First-principles data

DFT-PBE run on NaNdSe₂ (sodium neodymium selenide) [Fd3̄m] finished: average volume per atom = 27.8 A^3/atom
r2SCANh run on La₂TiO₂N₂ [I4/mmm] finished: average volume per atom = 14.0 A^3/atom
DFT-PBE run on YOs₂B₂ (yttrium osmium boride) [Fddd] finished: average volume per atom = 14.7 A^3/atom
DFT-PBE run on K₂NaAlP₂ (potassium sodium aluminum phosphide) [Ibam] finished: average volume per atom = 25.8 A^3/atom
DFT-HSE06 run on MgCN2 [P63/mmc] finished: average volume per atom = 10.9 A^3/atom
r2SCAN+rVV10 run on KBe2F5 [I-42m] finished: average volume per atom = 15.6 A^3/atom
r2SCAN+U run on KBaCrF₆ (potassium barium chromium fluoride) [P6₃mc] finished: average volume per atom = 14.5 A^3/atom
PBE+U run on CoF₃ (cobalt fluoride) [C2/c] finished: average volume per atom = 13.3 A^3/atom; vs experimental value: CoF3 (R-3c): volume = 12.09 Å³/atom (diffraction)